DFT results

DFT-PBE gives Ga3PAs2 (Imm2) a cell length a of 4.004 angstrom, a lattice parameter b of 12.01 angstrom, a unit cell dimension c of 5.663 angstrom, a density of 4.756 g/cc and an average distance from each atom to its closest neighbor of 2.421 angstrom.
DFT-PBEsol gives HfMo₂Cr (P2/m) a cell length a of 2.829 angstrom, a lattice parameter b of 4.320 angstrom, a unit cell dimension c of 5.135 angstrom, a density of 11.37 g/cc, an average distance from each atom to its closest neighbor of 2.648 angstrom and a lattice parameter β (conventional cell) of 100.5 deg.
DFT-r2SCAN gives Sn₂GeSiO₈ (Pmmm) a cell length a of 3.001 angstrom, a lattice parameter b of 6.451 angstrom, a unit cell dimension c of 6.474 angstrom, a density of 6.177 g/cc, an average distance from each atom to its closest neighbor of 1.912 angstrom and a shortest center-to-vertex distance in the Si coordination polyhedron of 1.876 angstrom.
DFT-PBE predicts that NaHZnP₂O₇ (P1̄) (-1.5% [100] uniaxial strain) has a cell length a of 6.490 angstrom, a lattice parameter b of 6.675 angstrom, a unit cell dimension c of 6.905 angstrom, a density of 3.211 g/cc, an average distance from each atom to its closest neighbor of 1.567 angstrom and a shortest center-to-vertex distance in the Na coordination polyhedron of 2.372 angstrom.
DFT-PBEsol predicts that TiNbCl6 (Fm-3m) (at 1 GPa) has a cell length a of 9.470 angstrom, a density of 2.764 g/cc and an average distance from each atom to its closest neighbor of 2.356 angstrom.
DFT-PBEsol gives CuMg₄As₃ (P6̄m2) a cell length a of 4.383 angstrom, a unit cell dimension c of 10.12 angstrom, a density of 3.804 g/cc, an average distance from each atom to its closest neighbor of 2.643 angstrom, a shortest center-to-vertex distance in the As coordination polyhedron of 2.530 angstrom and a maximum distance from As to its first-shell neighbors of 2.662 angstrom.
DFT-PBEsol predicts that CoNiAl2 (Pm) (-1.6% biaxial strain in the (001) plane) has a cell length a of 4.241 angstrom, a lattice parameter b of 2.722 angstrom, a unit cell dimension c of 8.163 angstrom, a density of 6.065 g/cc, an average distance from each atom to its closest neighbor of 2.411 angstrom and a shortest center-to-vertex distance in the Co coordination polyhedron of 2.354 angstrom.
DFT-r2SCAN predicts that ordered Si₀.₅Ge₀.₅O₂ (P2₁/c) (under biaxial strain of +0.75% in the (001) plane) has a cell length a of 5.143 angstrom, a lattice parameter b of 4.340 angstrom, a unit cell dimension c of 5.098 angstrom, a density of 5.277 g/cc, an average distance from each atom to its closest neighbor of 1.784 angstrom and a shortest center-to-vertex distance in the O coordination polyhedron of 1.761 angstrom.
When AlP (cubic, F-43m) is measured, the density is 2.4 g/cm³ (300 K). DFT-PBEsol predicts that wurtzite AlP (P63mc) has a cell length a of 3.859 angstrom, a unit cell dimension c of 6.337 angstrom, a density of 2.355 g/cc, an average distance from each atom to its closest neighbor of 2.365 angstrom, a shortest center-to-vertex distance in the P coordination polyhedron of 2.365 angstrom and a maximum distance from P to its first-shell neighbors of 2.375 angstrom.
DFT-r2SCAN gives Hf3ZrMoWN6 (R3) (-1.2% biaxial strain in the (0001) plane) a cell length a of 5.154 angstrom, a unit cell dimension c of 17.46 angstrom, a density of 12.29 g/cc, an average distance from each atom to its closest neighbor of 2.221 angstrom, a shortest center-to-vertex distance in the W coordination polyhedron of 2.189 angstrom and a maximum distance from W to its first-shell neighbors of 2.228 angstrom.
DFT-PBEsol predicts that Pb₃S₂Se (Immm) has a cell length a of 4.218 angstrom, a lattice parameter b of 5.978 angstrom, a unit cell dimension c of 12.66 angstrom, a density of 7.954 g/cc, an average distance from each atom to its closest neighbor of 2.955 angstrom and a shortest center-to-vertex distance in the Pb coordination polyhedron of 2.944 angstrom.
DFT-PBEsol predicts that Cd₄NiSe₅ (R3m) (under 2 GPa pressure) has a cell length a of 4.133 angstrom, a unit cell dimension c of 50.91 angstrom, a density of 5.973 g/cc, an average distance from each atom to its closest neighbor of 2.512 angstrom and an average nearest-neighbor distance at the 4-coordinate Ni site of 2.380 angstrom.
DFT-PBE predicts that Ho2Y3Fe5Al (Cmcm) has a cell length a of 4.226 angstrom, a lattice parameter b of 10.12 angstrom and a unit cell dimension c of 20.32 angstrom.
PBE+U gives Ba2MnO3 (C2/c) a cell length a of 5.992 angstrom, a lattice parameter b of 11.64 angstrom, a unit cell dimension c of 12.73 angstrom and a lattice parameter β (conventional cell) of 93.60 deg.
Experimentally, unstrained TaN (P-6m2) has a = 2.94, c = 2.89 Å (single crystal, single-crystal XRD). Experimentally, unstrained TaN (hexagonal) has a density of 14.36 g/cm³ (X-ray density). DFT-PBEsol gives θ-TaN (P-6m2) (+0.5% biaxial strain in the (0001) plane) a cell length a of 2.939 angstrom, a unit cell dimension c of 2.865 angstrom, a density of 15.11 g/cc, an average distance from each atom to its closest neighbor of 2.221 angstrom, a shortest center-to-vertex distance in the N coordination polyhedron of 2.221 angstrom and a maximum distance from N to its first-shell neighbors of 2.221 angstrom.
rev-vdW-DF2 predicts that PtSnWS6 (P3m1) has a cell length a of 3.506 angstrom, a unit cell dimension c of 16.85 angstrom, a density of 6.388 g/cc and an average distance from each atom to its closest neighbor of 2.468 angstrom.
DFT-PBE predicts that CaNi₃Si₇ (R3̄c) has a cell length a of 7.481 angstrom and a unit cell dimension c of 19.00 angstrom.
DFT-r2SCAN gives ZrTiSiGe (Pmmm) a cell length a of 3.792 angstrom, a lattice parameter b of 3.803 angstrom, a unit cell dimension c of 4.750 angstrom, a density of 5.815 g/cc and an average distance from each atom to its closest neighbor of 2.685 angstrom.
PBE+U gives Sr3CoAlO6 (R-3c) a cell length a of 9.596 angstrom and a unit cell dimension c of 10.50 angstrom.
DFT-PBEsol predicts that Ga5P4As (R3m) has a cell length a of 3.879 angstrom, a unit cell dimension c of 47.51 angstrom, a density of 4.404 g/cc, an average distance from each atom to its closest neighbor of 2.364 angstrom, a shortest center-to-vertex distance in the As coordination polyhedron of 2.405 angstrom and a maximum distance from As to its first-shell neighbors of 2.444 angstrom.
DFT-PBEsol predicts that Mo₂Pt₃Pd (Pmm2) (under biaxial strain of -1% in the (001) plane) has a cell length a of 2.713 angstrom, a lattice parameter b of 3.885 angstrom, a unit cell dimension c of 8.290 angstrom, a density of 16.79 g/cc, an average distance from each atom to its closest neighbor of 2.708 angstrom and a shortest center-to-vertex distance in the Pt coordination polyhedron of 2.699 angstrom.
Measurements on BN (P-6m2) find a = 2.504, c = 6.674 Å (α-BN, graphite type). Measurements on BN (phase not stated) find a density of 2.27 g/cm³ (theoretical full density, non-cubic form). rev-vdW-DF2 gives BN (P-6m2) a cell length a of 2.511 angstrom, a unit cell dimension c of 6.476 angstrom, a density of 2.331 g/cc, an average distance from each atom to its closest neighbor of 1.449 angstrom, a shortest center-to-vertex distance in the B coordination polyhedron of 1.449 angstrom and a maximum distance from B to its first-shell neighbors of 1.449 angstrom.
PBE+D3(BJ) predicts that Al₂S₂Se (P3̄m1) has a cell length a of 3.646 angstrom, a unit cell dimension c of 9.550 angstrom, a density of 2.976 g/cc and an average distance from each atom to its closest neighbor of 2.267 angstrom.
DFT-PBE gives NaLiTiCoO₄ (Cm) a cell length a of 10.39 angstrom, a lattice parameter b of 2.969 angstrom, a unit cell dimension c of 5.307 angstrom, a density of 4.102 g/cc, an average distance from each atom to its closest neighbor of 2.044 angstrom and a lattice parameter β (conventional cell) of 96.99 deg.